Simulation summary

ordered Rb0.75K0.25I in Cmmm | r2SCAN+D4 | mean atomic volume: 48 Å^3/atom
Mg5S3SeTe in Imm2, at 2 GPa | r2SCAN meta-GGA | mean atomic volume: 24 Å^3/atom
ordered Hf0.5Zr1.5Au in P4mm | r2SCAN meta-GGA | mean atomic volume: 21 Å^3/atom
CsCuS in Cmcm | MACE-MPA-0 (machine-learned potential) | mean atomic volume: 40 Å^3/atom
HfTiFe4 in F-43m | r2SCAN+rVV10 (remark: doubtful) | mean atomic volume: 14 Å^3/atom
HfNbPtS6 in P3m1 | BEEF-vdW | mean atomic volume: 22 Å^3/atom
K2NiF4-type Ca2SiO4 | PBEsol+D3 | mean atomic volume: 10 Å^3/atom [expt.: Ca2SiO4 (P21/c): volume = 12.38 Å³/atom (diffraction)]
LaZrNi2Ge2 in P-3m1 | HSE06 hybrid DFT | mean atomic volume: 18 Å^3/atom